First-principles data

When a neutral Ga-site vacancy in rhombohedral lanthanum gallium oxide (#167) (30-atom cell) is calculated with DFT (PBE), the total spin magnetic moment of the cell is 3 μ_B and the max. atomic spin moment ms is 0.416 μ_B. We ran SevenNet-l3i5 (machine-learned potential) on B4LiNa3O8 (#1) and found that its E_f is -2.27 eV/atom. We ran DFT (PBE) on Al2Cu (#164) and found that its electronic density of states near the Fermi level (within about 0.2 eV) is 0.248 states/eV per atom and its average Fermi velocity is 10.10 10⁵ m/s. We ran PBE+D3(BJ) on AlAs4B3In4Sb4 (#44) and found that its electronic density of states near the Fermi level (within about 0.4 eV) is 0.171 states/eV per atom. We ran DFT-LDA on neutral interstitial As in rocksalt scandium monoarsenide (#225) (32-atom cell, As-rich) (remark: doubtful: it includes the strain energy of another functional's geometry) and found that its ΔEf is 3.69 eV. We ran DFT (PBE) on the (010) surface of ZrTiSi2 (P21/m) (3.7 Å film) and found that its E_vac − EF is 4.02 eV. We ran EAM (force field) on a (001) slab of Ag2Pd (#71) (13.0 Å film) and found that its surface energy σ is 1.13 J m-2. We ran DFT (PBEsol) on PtSiTi (#62) and found that its a-axis lattice constant is 6.302 Å, its b is 3.779 Å, its c-axis length is 7.325 Å, its ρ is 10.32 g/cm³, its mean distance to the closest neighbouring atom is 2.462 Å and its shortest interatomic distance d_min is 2.382 Å. In the lab, it shows a = 6.335, b = 3.801, c = 7.336 Å (powder XRD, on the paper's own axes).